Task: estimate the PBEsol result for Te substituting for P (site 2 of 2) in Ga4NP3 in Pmm2 (1 in 12).
Answer: substitution energy 0.89 eV

Measurements on undoped LiCl (Fm-3m) find a band gap of 9.33 eV.
Q: What does DD-r2SCANH give for a neutral Cl vacancy (V_Cl) in hexagonal LiCl in P63/mmc (supercell size: 48 atoms)?
A: The calculated widest gap near the Fermi level is 5.012 eV, the calculated gap between filled and empty levels is 2.707 eV, the net spin moment of the cell is 1 μB and the largest spin moment on one atom is 0.007 μB.

Experiment gives undoped InGaS3 (P61) a band gap of 2.73 eV (imaging spectroscopic ellipsometry).
Q: What does MS0 give for Ga-site vanadium in hexagonal InGaS3 in P61 (substituted fraction x = 1/6)?
A: The calculated widest gap near the Fermi level is 1.685 eV and the calculated gap between filled and empty levels is 1.685 eV.

Q: What does r2SCAN give for the neutral Al self-interstitial (Al_i) in tetragonal ordered In0.2Al0.8Sb in I-4m2 (supercell size: 30 atoms)?
A: The calculated widest gap near the Fermi level is 0.200 eV and the calculated gap between filled and empty levels is 0.000 eV.